First-principles data

We ran revPBE on MnGeO4 (space group Cmmm, #65) (remark: not the ground state; doubtful: it includes the strain energy of another functional's geometry) and found that its formation energy is -1.48 eV/atom.
When CoMgGeO4 (space group Imma, #74) (ε_biax = +0.5% in the (010) plane) is calculated with PBEsol, the lattice constant a is 5.900 angstrom, the lattice parameter b is 5.854 angstrom, the cell parameter along the c axis is 8.376 angstrom, the crystal density is 5.049 g/cm3, the average nearest-neighbor distance is 1.931 angstrom and the shortest O–X distance (X in the first shell) is 1.864 angstrom.
We ran PET-OMAD-S (machine-learned potential) on Zr4CP4 (space group I4/mmm, #139) and found that its minimum optical phonon frequency ω_min at the Γ point (imaginary modes negative) is 28.43 cm⁻¹.
When InAl2Sb3 (space group I-4m2) is calculated with PBEsol, the G_H is 25.83 GPa, the VRH Young's modulus is 66.12 GPa, the elastic tensor component C11 is 89.77 GPa, the elastic tensor component C12 is 22.71 GPa and the elastic tensor component C13 is 38.18 GPa.
In the lab, WP2 (phase not stated) shows a density of 9.17 g/cm³ (X-ray). When WP2 (space group I4/mmm, #139) is calculated with r2SCAN+D3(BJ), the crystal density is 10.13 g/cm3, the average nearest-neighbor distance is 2.585 angstrom, the lattice constant a is 3.217 angstrom, the cell parameter along the c axis is 7.788 angstrom and the ⟨d⟩ from the P site to its 4 NNs is 2.602 angstrom.
When NaCl-type SnAs is calculated with PET-OMat-S (machine-learned potential), the volume is 24.3 Å^3/atom.
We ran PBEsol on ZnCdMgS3 (space group P3m1, #156) and found that its volume is 17.7 Å^3/atom.
When SrMn2O4 (space group Pnma) is calculated with PBE+U, the magnetic moment per atom is 1.14 μB per atom.
Experimentally, unstrained PbCsF3 (Pm-3m) has a volume of 21.77 Å³/atom (diffraction). When cubic perovskite PbCsF3 (ε_biax = +0.75% in the (001) plane) is calculated with PBE+D3(BJ), the volume is 23.2 Å^3/atom.
When Au7Pd (space group Cmmm, #65) (-2% [100] uniaxial strain) is calculated with WC (remark: doubtful), the strain energy per atom is 1.028 meV per atom.
We ran LDA on GaMnCu2Se4 (space group I-4, #82) (+1% strain along [001], no Poisson relaxation) and found that its calculated VBM–CBM gap is 0.00 eV.
When In2GeSiO7 (space group Cm) (on the lattice of Sc2GeSiO7) is calculated with PBEsol, the average nearest-neighbor distance is 1.749 angstrom and the ⟨d⟩ from the In site to its 6 NNs is 2.150 angstrom.
We ran PBEsol on zinc blende InP (space group F-43m, #216) (shear strain of +3.6% between the [110] and [001] directions) and found that its strain energy per atom is 4.447 meV per atom and its stress in shear is 1.559 GPa.
We ran HSE06@PBE on BaC2 (space group I4/mmm, #139) (lattice fixed to that of SrC2) and found that its calculated smallest valence-to-conduction band gap at the same k-point is 2.646 eV.
When PbSn2Si (space group R3m, #160) is calculated with revTPSS, the calculated VBM–CBM gap is 0.00 eV.
We ran PBEsol on YScLa2O6 (space group P2_1/c, #14) and found that its effective mass of electrons is 1.52 m_e.
We ran WC on GeZrTi2O8 (space group Cmm2, #35) (remark: doubtful: it includes the strain energy of another functional's geometry) and found that its formation energy is -2.81 eV/atom.
When SrLa (space group Cmmm) is calculated with PBEsol, the lattice constant a is 4.153 angstrom, the lattice parameter b is 6.183 angstrom, the cell parameter along the c axis is 6.460 angstrom, the crystal density is 4.535 g/cm3, the average nearest-neighbor distance is 3.724 angstrom and the minimum nearest-neighbour distance for La is 3.724 angstrom.
When TaHf2YO8 (space group I-4, #82) is calculated with SCAN, the hole conductivity effective mass (directional harmonic mean) is 1.871 m_e.
We ran PBE on B1 LiCl (ε_biax = +1% in the (001) plane) and found that its effective mass of electrons is 0.46 m_e.
When ferroelectric LiTaO3 (space group R3c) (-2.4% biaxial strain in the (11-20) plane) is calculated with PET-OMAD-S+D3(BJ) (machine-learned potential), the strain energy per atom is 11.49 meV per atom and the avg. in-plane stress (+ = tension) is -7.701 GPa.
Experimentally, NiScSb (F-43m) has a = 6.076 Å (half-Heusler, MgAgAs type, 300 K, powder X-ray diffraction). We ran LDA on half-Heusler NiScSb (space group F-43m, #216) and found that its lattice constant a is 5.981 angstrom, its crystal density is 6.998 g/cm3 and its average nearest-neighbor distance is 2.590 angstrom.
When Sn2Si3C5 (space group P3m1) is calculated with PET-OMat-S (machine-learned potential), the bulk modulus K is 163 GPa.
When AlCu3Ni2 (space group Pm, #6) (ε_biax = -1.2% in the (001) plane) is calculated with PBE, the volume is 11.8 Å^3/atom.
We ran r²SCAN on RbKFeF5 (space group C2/m) and found that its largest local magnetic moment (spin contribution) is 4.250 Bohr magnetons.
When InGaTe2 (space group P63mc) is calculated with PBE+D3(BJ) (remark: without LO-TO splitting), the highest phonon wavenumber at q = 0 (without LO–TO splitting) is 244 cm⁻¹.
Experimentally, Ge (Fd-3m) has a shear modulus of 56.6 GPa (diamond, isotropic polycrystal average), a Young's modulus of 132 GPa, a C11 of 128.35 GPa (single crystal, 298 K), a C12 of 48.3 GPa (single crystal, 300 K), a C44 of 67 GPa (single crystal, 293 K, ultrasonic) and a Poisson's ratio of 0.207 (isotropic average of measured elastic constants). When diamond-cubic Ge (space group Fd-3m) is calculated with PET-OMAD-S (machine-learned potential), the G_H is 39.38 GPa, the VRH Young's modulus is 98.08 GPa, the elastic tensor component C11 is 102.0 GPa, the elastic tensor component C12 is 45.32 GPa, the elastic tensor component C44 is 49.06 GPa and the Hill-averaged Poisson ratio is 0.245.
We ran PBEsol on AgPtTa3W3 (space group Pmmm, #47) and found that its volume is 16.3 Å^3/atom.
We ran PBE0@PBE on ordered Hf0.25Zr0.75Se2 (space group Amm2, #38) and found that its calculated VBM–CBM gap is 1.88 eV.
When Ge4TiSnO8 (space group P2/m, #10) is calculated with PBE, the volume is 15.0 Å^3/atom.
We ran PBEsol on ordered Ta0.5Nb0.5N (space group P-3m1, #164) (shear strain of +0.75% between the [1-100] and [0001] directions) and found that its density of states within about 0.2 eV of the Fermi energy is 0.204 states/eV per atom, its strain energy per atom is 0.407 meV per atom and its stress in shear is 1.665 GPa.
In the lab, EuTe (Fm-3m) shows a highest zone-centre phonon of 110 cm⁻¹ (at 5 K, by far-infrared transmission, on a film). When EuTe (space group Fm-3m) is calculated with PBEsol (remark: without LO-TO splitting), the highest phonon wavenumber at q = 0 (without LO–TO splitting) is 125 cm⁻¹.